Q: What does PBE give for the (10-10) surface of MoC [P6_3/mmc, No. 194] (5.0-Å-thick slab)?
A: The computed band gap is 0.0 eV.
As measured, bulk MoC (NaCl type, Fm-3m) has a band gap of 0 eV (a metal, no gap).

Task: estimate the PBEsol0 result for SnSi4C5 [R3m, No. 160].
Answer: computed band gap 2.6 eV

Q: What does B3LYP give for In2AlAs3 [Cm, No. 8]?
A: The computed band gap is 1.5 eV.

Q: What does GW (G0W0@PBE) give for Na3LiF4 [Pm-3m, No. 221]?
A: The computed band gap is 10.7 eV.

Task: estimate the SCAN result for CsCrS2 [R-3m].
Answer: computed band gap 1.8 eV

Task: estimate the HSE06 result for B2 CsI.
Answer: computed band gap 5.0 eV
As measured, CsI (Pm-3m) has a band gap of 6.4 eV.

Task: estimate the r²SCAN result for Mn3AlC [Pm-3m, No. 221].
Answer: computed band gap 0.0 eV

Task: estimate the PBEsol result for Y2Sc3InN6 [C2/m, No. 12].
Answer: computed band gap 0.5 eV

Task: estimate the HSEsol result for the (11-20) surface of PbSnSeTe [R3m, No. 160] (4.4-Å-thick slab).
Answer: computed band gap 1.6 eV

Task: estimate the rVV10 result for the (010) surface of marcasite-type RuSb2 (16.7-Å-thick slab).
Answer: computed band gap 0.0 eV
In the lab, bulk RuSb2 (Pnnm) shows a band gap of 0.33 eV (electrical transport).

Q: What does PBEsol give for the (10-11) surface of GeSb2Te4 [R-3m, No. 166] (3.8-Å-thick slab)?
A: The computed band gap is 0.0 eV.

Q: What does LDA give for the (010) surface of InGa2Al2As5 [Imm2, No. 44] (6.1-Å-thick slab) (remark: doubtful: the gap is so narrow that the bands may be crossed or inverted)?
A: The computed band gap is 0.1 eV.

Task: estimate the PBEsol result for the (11-20) surface of LiInAsCl [R3m, No. 160] (8.4-Å-thick slab).
Answer: computed band gap 1.6 eV

Q: What does vdW-DF give for the (001) surface of cubic ZrN (6.9-Å-thick slab)?
A: The computed band gap is 0.0 eV.
When bulk ZrN (NaCl type, Fm-3m) is measured, the band gap is 0 eV (a metal, no gap).

Q: What does PBEsol+D3(BJ) give for InGaS2 [P-3m1, No. 164]?
A: The computed band gap is 1.0 eV.

Q: What does PBEsol give for the (11-20) surface of BeTiCTe [R3m, No. 160] (8.4-Å-thick slab) (remark: doubtful: the cells may differ in a second way, such as a distortion that only some of them made, so their differences needn't come from the stated change)?
A: The computed band gap is 0.0 eV.

Q: What does LDA give for an ultrathin sheet of SnSiTe [P4/nmm, No. 129] (number of layers: 2)?
A: The computed band gap is 0.0 eV.

Q: What does PBE give for the (11-20) surface of Cd2SeTe [P3m1, No. 156] (4.5-Å-thick slab)?
A: The computed band gap is 2.1 eV.

Task: estimate the r²SCAN result for the (11-20) surface of HfTaNbC3 [P3m1, No. 156] (9.5-Å-thick slab).
Answer: computed band gap 0.0 eV

Q: What does r²SCAN give for the (111) surface of TiGa3 [Pm-3m, No. 221] (4.5-Å-thick slab)?
A: The computed band gap is 0.0 eV.
Experiment gives bulk TiGa3 (tetragonal, I4/mmm) a band gap of 0 eV (a metal, no gap).

Task: estimate the r²SCAN result for the (100) surface of ThCr2Si2-type YIr2Si2 (6.0-Å-thick slab).
Answer: computed band gap 0.0 eV
Measurements on bulk YIr2Si2 (P4/nmm) find a band gap of 0 eV (a metal, no gap).

Task: estimate the PBE result for the (11-20) surface of Mo3CrN4 [P-6m2] (7.0 Å film) (remark: doubtful).
Answer: computed band gap 0.0 eV

Task: estimate the r²SCAN result for the (001) surface of rock-salt InN [Fm-3m] (13.9 Å film) (remark: doubtful: so small a gap may close between the k-points).
Answer: computed band gap 0.0 eV
In the lab, bulk InN (wurtzite, P63mc) shows a band gap of 0.69 eV (298 K).

Task: estimate the r²SCAN result for K4SnSiO6 [P2_1/m, No. 11] (remark: doubtful).
Answer: computed band gap 3.4 eV